Calculated properties

At the rSCAN level, Rb2NaSbCl6 (space group Fm-3m) shows a theoretical smallest direct gap of 3.573 eV.
According to PET-OMat-S (machine-learned potential), monoclinic FeSbTe₄ (space group P2/m, no. 10) (remark: doubtful: it includes the strain energy of another functional's geometry) has an energy of formation of 0.0 eV per atom.
At the SCAN level, orthorhombic C₂HfTi (space group Pmmn, no. 59) shows a density of states within about 0.2 eV of the Fermi level of 0.130 states/eV per atom.
According to GFN1-xTB (tight binding), monoclinic Ge₂Si₂Sn (space group Cm, no. 8) has a bulk modulus of 74 GPa.
At the MEAM (force field) level, tetragonal FePt₃ (space group P4/mmm, no. 123) (P = 1.5 GPa) shows a volume of 14 Å³ per atom. As measured, FePt3 (Pm-3m) at ambient pressure has a volume of 14.42 Å³/atom (diffraction).
At the rev-vdW-DF2 level, hexagonal ReSeTe (space group P-6m2, no. 187) shows a volume of 23 Å³ per atom.
According to GGA-PBE, HfZr4C2N3 (space group R-3m) has a lattice constant a of 3.277 Å, a lattice constant c of 40.12 Å, a density of 8.134 g/cm³, a mean distance to the nearest neighbour of 2.296 Å, a shortest distance from C to its first shell of neighbours of 2.305 Å and a longest distance from C to its first shell of neighbours of 2.307 Å.
According to r²SCAN, Mg3CuO4 (space group Pm-3m) (on the lattice of Mg3CdO4) has a net moment of 0.0 μB per atom.
According to SevenNet-0 (machine-learned potential), monoclinic AuBi₄CuSn₄ (space group C2, no. 5) has a volume of 28 Å³ per atom.
At the HSE level, monoclinic LaO₇ScSi₂ (space group C2, no. 5) shows a theoretical band gap of 6.6 eV.
At the GGA-PBEsol level, TiTa (space group Cmmm) shows a lattice constant a of 3.233 Å, a lattice constant b of 4.588 Å, a lattice constant c of 4.587 Å, a density of 11.17 g/cm³, a mean distance to the nearest neighbour of 2.806 Å and a shortest distance from Ta to its first shell of neighbours of 2.806 Å.
At the revPBE level, monoclinic Ge₄Ni₃Pd (space group Pm, no. 6) (-2.4% uniaxial deformation along [100]) shows a density of states within about 0.2 eV of the Fermi level of 0.351 states/eV per atom, an energy relative to the unstrained cell of 3.518 meV/atom and a uniaxial stress, positive in tension of -2.673 GPa.
At the r²SCAN+rVV10 level, monoclinic NbS₄Ta (space group P2/m, no. 10) (P = 1 GPa) shows a density of states within about 0.2 eV of the Fermi level of 0.545 states/eV per atom.
At the MACE-MPA-0 (machine-learned potential) level, tetragonal AlIn₂Sb₄Tl (space group P-4m2, no. 115) shows a volume of 35 Å³ per atom.
According to HSE, a sheet of Ge₂SSe (+1.5% equibiaxial in-plane strain) has an electron affinity of 3.2 eV.
At the GLLB-SC level, orthorhombic ClCuGaP (space group I2₁2₁2₁, no. 24) (-0.5% (001) biaxial strain) shows a hole mass (harmonic mean over directions) of 0.547 m_e.
According to RPBE, orthorhombic CaO₄Zn₃ (space group Pmm2, no. 25) has a volume of 14 Å³ per atom.
At the PET-OMat-S (machine-learned potential) level, hexagonal molybdenum phosphide shows a lowest optical phonon at the zone centre (negative if imaginary) of 371.4 cm⁻¹.
At the PBE0 level, LaScBiAlO6 (space group R3) (+5.4% shear strain between [11-20] and [1-100]) shows a theoretical smallest direct gap of 4.408 eV.
At the HSE level, a sheet of HfSe₈Sn₂Zr (in the HfZrSn₂S₈ lattice) shows an ionization potential of 6.0 eV.
At the GGA-PBEsol level, cubic Co₃Fe₅ (space group Im-3m, no. 229) shows a net moment of 2.3 μB per atom.
At the DFT-LDA level, TiSn3S4Se4 (space group C2/m) (+3% biaxial strain in the (010) plane) shows a density of states within about 0.4 eV of the Fermi level of 0.336 states/eV per atom, an energy relative to the unstrained cell of 9.183 meV/atom and a mean in-plane stress, positive in tension of 1.990 GPa.
According to PBE+U, cubic perovskite CsCdF3 (space group Pm-3m) has a Poisson's ratio (Hill average) of 0.305, a longitudinal speed of sound in a polycrystal of 4.027 km/s, a transverse speed of sound in a polycrystal of 2.132 km/s and an elastic Debye temperature of 265.9 K. As measured, it has a Poisson's ratio of 0.307 (cubic perovskite, 298 K, Hill average of single-crystal elastic constants, ultrasonic pulse), a longitudinal speed of sound of 4.226 km/s (perovskite (cubic), 298 K, Hill average from single-crystal constants, ultrasonic pulse) and a Debye temperature of 284.2 K (perovskite (cubic), 298 K, from elastic constants, from room-temperature elastic constants, Hill average).
According to DFT-LDA, monoclinic CrMnO₈V₂ (space group C2/m, no. 12) (-0.5% (001) biaxial strain) has a net moment of 0.6 μB per atom.
At the r²SCAN level, La4Y2O9 (space group C2/m) (-1.5% biaxial strain in the (100) plane) shows a hole mass (harmonic mean over directions) of 1.578 m_e, an energy relative to the unstrained cell of 4.045 meV/atom and a mean in-plane stress, positive in tension of -2.814 GPa.
At the GGA-PBEsol level, CSi5N8 (space group I-4) shows a mean electron mass of 0.55 electron masses.
According to PBE+rVV10L, a sheet of TaZrTiS6 has an energy of formation of -1.3 eV per atom.
According to GGA-PBE, rhombohedral LiNaNb₂Se₆ (space group R32, no. 155) has a volume of 24 Å³ per atom.
According to GGA-PBEsol, a sheet of GaInSeTe has a lattice constant a of 4.019 Å, a mean distance to the nearest neighbour of 2.626 Å and a height between the outermost atoms of 5.162 Å.
At the GGA-PBEsol level, C40 vanadium disilicide (+2% (0001) biaxial strain) shows a theoretical band gap of 0.0 eV. When unstrained VSi2 (P6222) is measured, the band gap is 0 eV (a metal, no gap).
At the LAK level, cubic BST50 (BaSrTi₂O₆) (space group Fm-3m, no. 225) shows a theoretical band gap of 2.4 eV. In the lab, Ba0.5Sr0.5TiO3 (alloy, Pm-3m) shows an optical gap of 3.96 eV (film).
At the GGA-PBE level, monoclinic Pt₂S₇SeSn₂ (space group Cm, no. 8) (-2% uniaxial deformation along [010]) shows a mean electron mass of 0.45 electron masses.